C9H7ClN2O2 (P-1): calculated and measured properties

### Volume
| source | value | notes |
|---|---|---|
| r2SCAN+rVV10 | 10.57 Å³/atom | calculated |
| expt. | 11.33 Å³/atom | 295 K, diffraction |